LDA+U predicts that NiTa<sub>2</sub>O<sub>6</sub> (P4<sub>2</sub>/mnm) has a largest atomic spin magnetic moment of 1.700 Bohr magnetons. Experimentally, NiTa2O6 (P42/mnm) has an ordered moment of 1.6 μB (for Ni, 1.5 K, neutron powder diffraction).

HSE06 predicts that KICl<sub>2</sub>(11-20) surface (P6<sub>3</sub>/mmc) (10.0 Å thick layer) has an ionisation energy of 6.71 eV.

r2SCAN predicts that the (11-20) surface of Ru5Rh (P-6m2) (8.1 Å film) has an average nearest-neighbor distance ⟨d<sub>NN</sub>⟩ of 2.561 angstrom, a slab thickness between the outermost nuclei of 6.573 angstrom and a minimum distance between any two atoms of 2.539 angstrom.

HSE06 predicts that Sc<sub>2</sub>HfGe<sub>2</sub>(100) surface (P4/mbm) (14.2 Å thick layer) has a calculated bandgap of 0.00 eV.

HISS gives orthorhombic LaYO<sub>3</sub>(001) surface (Pnma) (8.8 Å thick layer) a calculated minimum vertical band gap of 5.353 eV.

rev-vdW-DF2 predicts that Ti<sub>3</sub>TaC<sub>2</sub>N<sub>2</sub>(11-20) surface (R-3m) (6.1 Å thick layer) has a WF of 4.08 eV.

HSE06 gives PbAl<sub>2</sub>TiO<sub>6</sub>(001) surface (C2/c) (11.1 Å thick layer) an ionisation energy of 6.94 eV.

r2SCAN+rVV10 predicts that Ti<sub>4</sub>WCo<sub>3</sub>(110) surface (P4/mmm) (6.4 Å thick layer) has a DOS within ~0.2 eV of E<sub>F</sub> of 0.950 states/eV per atom.

PBEsol+DMFT gives a substitutional iron impurity at the cobalt site (FeCo) (site 2 of 2) in Co<sub>4</sub>Pt<sub>5</sub>Cu (P4/mmm) (x_Fe = 25%) a largest local d moment surviving at long times in the paramagnet of 2.709 Bohr magnetons and a maximum instantaneous local moment of a d shell of 2.911 Bohr magnetons.

HSE06 predicts that Au<sub>4</sub>InSi (P-1) has a DOS within ~0.4 eV of E<sub>F</sub> of 0.272 states/eV per atom.

PET-MAD-S 1.6 (machine-learned potential) predicts that Ag4Au5Cu6 (R3) has a formation enthalpy of 0.12 eV per atom.

HSE06 predicts that the neutral zinc vacancy (VZn) (site 1 of 2) in CdHg<sub>3</sub>Zn<sub>2</sub>Te<sub>6</sub> (Pm) (supercell of 24 atoms) (remark: doubtful: the run may have ended in a false, metastable or unconverged electronic or spin state) has a calculated widest DOS gap near the Fermi level E<sub>F</sub> of 0.798 eV and a calculated energy gap between occupied and unoccupied states of 0.000 eV.

SG4 gives the (100) surface of Y3Sc7 (C2/m) (8.3 Å film) a WF of 3.04 eV.

r2SCAN0 gives a substitutional indium impurity at the thallium site (InTl) in Tl<sub>2</sub>TeCl<sub>2</sub>Br<sub>4</sub> (C2/m) (sublattice concentration 1/8) a calculated widest DOS gap near the Fermi level E<sub>F</sub> of 3.628 eV and a calculated energy gap between occupied and unoccupied states of 3.628 eV.

r2SCAN gives Mo substituting for Ti in Ti2AlC MAX phase (P63/mmc) (1 in 16) a substitution energy of 0.74 eV.

r2SCAN+SOC predicts that the neutral platinum vacancy (VPt) (next to 6 Hf, 2 Pt and 4 Si) in HfPtSi (P2<sub>1</sub>/m) (supercell of 36 atoms) has a DOS within ~0.4 eV of E<sub>F</sub> of 0.291 states/eV per atom.

HSE06 gives a substitutional tellurium impurity at the phosphorus site (TeP) in chalcopyrite-type CuPN<sub>2</sub> (sublattice concentration 1/8) a calculated energy gap between occupied and unoccupied states of 1.011 eV, a total magnetic moment per cell of 1 Bohr magnetons and a largest atomic spin magnetic moment of 0.158 Bohr magnetons.

HSE06 gives SrHfP<sub>2</sub> (R3m) a DOS within ~0.4 eV of E<sub>F</sub> of 0.078 states/eV per atom.

LAK gives a substitutional niobium impurity at the tin site (NbSn) in ZrSnS<sub>3</sub>Se (Imm2) (sublattice concentration 1/4) (remark: doubtful: it includes the strain energy of another functional's geometry) a substitution energy of -2.08 eV.

r2SCAN predicts that Ta<sub>5</sub>Te<sub>4</sub> (I4/m) (remark: doubtful: it relaxed to a cell whose proportions differ from the given one's by over 8%) has a Debye temperature (elastic) of 185.9 K.

r2SCAN gives Ba<sub>2</sub>SrLu<sub>2</sub>O<sub>5</sub>Te (I4/mmm) a mixing enthalpy with respect to P4/mmm Sr<sub>3</sub>Lu<sub>2</sub>O<sub>5</sub>Te and P4/mmm Ba<sub>3</sub>Lu<sub>2</sub>O<sub>5</sub>Te of -17.42 meV/atom.

rev-vdW-DF2 gives YPtZnAl<sub>2</sub> (I4mm) a DOS within ~0.2 eV of E<sub>F</sub> of 0.504 states/eV per atom.

PBEsol predicts that a neutral Sb-on-P antisite (site 3 of 3) in GaAlPSb (Pm) (24-atom cell) has a calculated energy gap between occupied and unoccupied states of 0.000 eV.

r2SCAN+D3(BJ) predicts that the neutral barium vacancy (VBa) (next to 8 Ba, 3 Ga and 4 Ge) in Ba<sub>4</sub>Ga<sub>3</sub>Ge (Pmm2) (32-atom supercell, elemental reference states) has a formation enthalpy of 2.20 eV.

r2SCAN+D3(BJ)-ATM gives a neutral Ge-on-Cu antisite (site 2 of 3) in Cu5Ge (C2/m) (36-atom cell) a DOS within ~0.4 eV of E<sub>F</sub> of 0.280 states/eV per atom.

optB88-vdW gives Sn2PtS6 (C2/m) a directional harmonic mean hole mass ⟨1/m<sub>h</sub>*⟩⁻¹ of 0.644 m0.

r2SCAN+D3(BJ) predicts that Ga<sub>5</sub>N<sub>2</sub>As<sub>2</sub>Sb(11-20) surface (R3m) (3.7 Å thick layer) has a calculated minimum vertical band gap of 2.044 eV.

r2SCANh gives a substitutional indium impurity at the silicon site (InSi) (6-fold site) in HfGe<sub>2</sub>Si<sub>3</sub>N<sub>8</sub> (C2/m) (sublattice concentration 1/6) a calculated energy gap between occupied and unoccupied states of 0.000 eV.

HSE06 predicts that GeSi11 (R3) has a calculated widest DOS gap near the Fermi level E<sub>F</sub> of 0.954 eV and a calculated energy gap between occupied and unoccupied states of 0.954 eV.

PBEsol gives the neutral indium vacancy (VIn) (site 3 of 6) in In<sub>3</sub>PAs<sub>2</sub> (P3m1) (supercell of 48 atoms) (remark: doubtful: the moment doesn't fit the electron count, so bands are partly filled on this k-mesh) a total magnetic moment per cell of 0.544 Bohr magnetons and a largest atomic spin magnetic moment of 0.071 Bohr magnetons.

r2SCAN predicts that Cd substituting for Cu in Y2ScNiCu2Al3 (Amm2) (1 in 8) has a substitution energy of 0.34 eV.

HSE06 predicts that Te substituting for W in tetragonal WO3 (P4/ncc) (1 in 8) has a calculated widest DOS gap near the Fermi level E<sub>F</sub> of 2.190 eV and a calculated energy gap between occupied and unoccupied states of 2.190 eV. Measurements on undoped WO3 (monoclinic I (γ-WO3), P21/c) find a band gap of 2.79 eV (powder, sheet-like crystals, mainly {002} facets).